Calculated properties

PET-OMat-S+D3(BJ) (machine-learned potential) run on NiO₄Te (#74) (remark: not the ground state) finished: cell volume per atom = 13.2 Å³/atom
DD-PBE0 run on La₄O₁₂Ti₃ (#148) finished: calculated largest gap near EF = 4.759 eV, calculated electronic gap between occupied and empty levels = 4.759 eV; vs expt.: band gap 3.9 eV (powder, diffuse reflectance)
GGA-PBEsol run on La₂Sr (#139) finished: elastic tensor component C13 = 15.29 GPa, elastic tensor component C33 = 37.48 GPa, elastic tensor component C44 = 16.44 GPa, polycrystalline Poisson's ratio ν (Hill average) = 0.242, isotropic aggregate VP = 2.719 km s⁻¹, transverse acoustic velocity vT in polycrystalline form = 1.586 km s⁻¹
MACE-MPA-0 (machine-learned potential) run on NOZr₃ (#161) finished: Voigt–Reuss–Hill shear modulus = 92.33 GPa, VRH-averaged elastic modulus E = 240.1 GPa, highest zone-center phonon frequency of the computed cell = 496.6 cm⁻¹, energy of mixing ΔE_mix (reference states: Zr₃O₂ and Zr₃N₂, both in space group R3̄c) = 8.202 meV per atom, polycrystalline Poisson's ratio ν (Hill average) = 0.300, isotropic aggregate VP = 6.866 km s⁻¹